Pd5HgSe (P4/mmm): calculated and measured properties

Lattice constant c
- calculated, r²SCAN: 7.12 Å
- measured: 7.039 Å (powder XRD)

Lattice constant a
- calculated, r²SCAN: 4.038 Å
- measured: 4.013 Å (powder XRD)